An ultrathin sheet of ordered Ge$_{0.5}$Sn$_{0.5}$Se$_{2}$ was studied in DFT-LDA (remark: without LO-TO splitting), where its highest zone-center phonon equals 287 cm-1. Within GGA-PBEsol, HfBaCs$_{2}$S$_{4}$ (space group P-3m1) is found to have a density of states within about 0.2 eV of the Fermi level of 0.790 states/eV per atom. KLaSn2O6 (space group P4/mmm) (+2% uniaxial strain along [001]) was studied in GGA-PBEsol, where its mean transverse strain equals -0.482 %. Ni$_{2}$RuPdGe$_{2}$Si$_{2}$ (space group Pm) was studied in GGA-PBE, where its shortest distance from Ni to its first shell of neighbours equals 2.312 Å and its longest distance from Ni to its first shell of neighbours equals 2.518 Å. GeSi7 (space group Amm2) (+0.5% biaxial strain in the (100) plane) was studied in GGA-PBEsol, where its volume equals 20.6 Å³/atom. TiWCo6 (space group P4/mmm) was studied in GGA-PBE (remark: doubtful), where its density of states within about 0.2 eV of the Fermi level equals 0.973 states/eV per atom. In experiments on unstrained V3B4 (Immm), the volume is 8.62 Å³/atom (295 K, diffraction). Within GGA-PBEsol, V$_{3}$B$_{4}$ (space group Immm) (under biaxial strain of -2% in the (010) plane) is found to have a volume of 8.1 Å³/atom. Hf$_{2}$SrBaO$_{6}$ (space group P4/mmm) (strained +4.5% in shear between [001] and [110]) was studied in DFT-LDA, where its hole mass (harmonic mean over directions) equals 1.287 m_e. Within vdW-DF, Ge$_{2}$As$_{2}$O$_{5}$ (space group P-3m1) (in the Ge$_{2}$V$_{2}$O$_{5}$ lattice) is found to have a density of states within about 0.2 eV of the Fermi level of 0.859 states/eV per atom. WRuO$_{5}$ (space group Amm2) (under biaxial strain of +1.5% in the (100) plane) was studied in WC (remark: doubtful: it includes the strain energy of another functional's geometry), where its energy relative to the unstrained cell equals 4.593 meV/atom. AgMo$_{4}$ (space group Fmmm) was studied in PET-MAD-S 1.6 (machine-learned potential), where its bulk modulus equals 174 GPa. As measured, CoTiLa2O6 (P21/c) has an ordered moment of 2.88 μB (for Co, 1.5 K, neutron powder diffraction). CoTiLa$_{2}$O$_{6}$ (space group Fm-3m) was studied in WC, where its density of states within about 0.2 eV of the Fermi level equals 0.237 states/eV per atom, its spin polarisation near the Fermi level equals 98.21 % and its largest spin moment on one atom equals 0.922 μB. Within MACE-MPA-0 (machine-learned potential), Sn$_{2}$CuAg$_{2}$Ni$_{3}$ (space group Pm) is found to have a volume of 15.2 Å³/atom. NbKH$_{3}$ (space group Pm-3m) (+2% equibiaxial strain in (111), other strain components zero) was studied in GGA-PBEsol, where its energy relative to the unstrained cell equals 3.695 meV/atom and its mean in-plane stress, positive in tension equals 3.063 GPa. Al$_{3}$PAsSb (space group Cm) was studied in GGA-PBEsol, where its volume equals 24.0 Å³/atom. Within GGA-PBE, WAsI (space group P-6m2) (remark: doubtful: it includes the strain energy of another functional's geometry) is found to have a formation energy of 0.52 eV/atom. ordered Ti$_{0.5}$Zr$_{0.5}$O$_{2}$ (space group Pmmn) was studied in DFT-LDA, where its volume equals 10.1 Å³/atom. Within r²SCAN, MgZnV2F10 (space group C2) is found to have a formation energy of -3.23 eV/atom. ordered Si$_{0.5}$Ge$_{2.5}$N$_{4}$ (space group Pm) (under biaxial strain of +1.5% in the (001) plane) was studied in vdW-DF2 (remark: doubtful), where its hole mass (harmonic mean over directions) equals 1.562 m_e. Within DFT-LDA, an ultrathin sheet of In$_{6}$TeS$_{2}$Se$_{3}$ (+2.4% equibiaxial in-plane strain) is found to have an ionization potential of 5.93 eV. Within r²SCAN, Mn$_{6}$SSe$_{4}$Te (space group P3m1) is found to have a magnetic moment of 2.49 μB/atom. As measured, unstrained CsPbF3 (Pm-3m) has a volume of 21.77 Å³/atom (diffraction). cubic cesium lead fluoride (under biaxial strain of +1.5% in the (001) plane) was studied in GGA-PBE, where its volume equals 24.1 Å³/atom. Hg$_{2}$CdSe$_{3}$ (space group C2) was studied in GGA-PBEsol, where its volume equals 25.4 Å³/atom. Within DFT-LDA, NiPtTe$_{2}$ (space group R3m) (under biaxial strain of +2.25% in the (0001) plane) is found to have a calculated band gap of 0.00 eV. Within GGA-PBE, Zn$_{3}$Ti$_{2}$Li$_{3}$ (space group P4mm) is found to have a density of 4.040 g/cm³, a mean distance to the nearest neighbour of 2.662 Å, a lattice constant a of 4.699 Å, a lattice constant c of 5.822 Å and a mean distance from the Ti site to its 13 nearest neighbours of 2.919 Å. Within SevenNet-0 (machine-learned potential), tantalum arsenide (space group I4$_{1}$md) is found to have a volume of 17.7 Å³/atom. In experiments on unstrained MgCr2O4 (I41/amd), the ordered moment is 1.94 μB (for Cr, neutron diffraction). MgCr2O4 (space group I41/amd) (+3% biaxial strain in the (001) plane, other dimensions held) was studied in mBJ, where its hole mass (harmonic mean over directions) equals 2.622 m_e and its largest spin moment on one atom equals 2.746 μB. Within rSCAN, Sn$_{2}$CdTe$_{3}$ (space group P-3m1) (remark: doubtful) is found to have a density of states within about 0.2 eV of the Fermi level of 0.059 states/eV per atom. ZrMoS5 (space group I4mm) was studied in PET-MAD-S 1.6 (machine-learned potential), where its volume equals 35.1 Å³/atom. ordered Ga$_{0.5}$Al$_{0.5}$N (space group P3m1) (+4.5% equibiaxial strain in (0001), other strain components zero) was studied in PBE+D3(BJ), where its calculated band gap equals 2.17 eV. Mn$_{6}$Nb$_{7}$B$_{8}$ (space group P6/m) was studied in GGA-PBE, where its volume equals 11.0 Å³/atom. Within GGA-PBEsol, In3Ga2P4As (space group R3m) (at 2 GPa) is found to have a lattice constant a of 4.027 Å, a lattice constant c of 49.44 Å, a density of 4.899 g/cm³, a mean distance to the nearest neighbour of 2.418 Å, a shortest distance from As to its first shell of neighbours of 2.453 Å and a longest distance from As to its first shell of neighbours of 2.604 Å.